Compound & Space group & Case & Method & Remark & Result & measured \\
\hline
HfN$_2$W & No. 156 & - & PBEsol & doubtful: it includes the strain energy of another functional's geometry & formation energy -0.7 eV/atom & - \\
Al$_3$NP$_2$ & No. 156 & +3% (0001) biaxial strain, out-of-plane dimension fixed & PBE & - & energy relative to the unstrained cell 19.98 meV/atom; mean in-plane stress, positive in tension 5.885 GPa & - \\
Br$_2$I$_2$PbSn & No. 6 & - & r²SCAN & doubtful & hole mass (harmonic mean over directions) 2.475 m_e & - \\
Ti3AgS3 & P63/mmc & - & LDA & - & volume 18 Å³/atom & - \\
ordered Mg$_{0.625}$Hg$_{0.375}$ & No. 193 & - & PBE & - & volume 22 Å³/atom & volume 21.90 Å³/atom (diffraction) \\
Pt4GeSi3 & Pm & -3.6% biaxial strain in the (100) plane & r²SCAN & - & lattice constant a 5.926 Å; lattice constant b 3.493 Å; lattice constant c 5.797 Å; density 12.97 g/cm³; mean distance to the nearest neighbour 2.415 Å; shortest distance from Pt to its first shell of neighbours 2.395 Å & - \\
LuY & No. 221 & - & PBEsol & - & calculated band gap 0.0 eV & - \\
CaNb$_2$O$_6$ (calcium metaniobate) & No. 225 & - & SevenNet-0 (machine-learned potential) & - & bulk modulus 187 GPa & - \\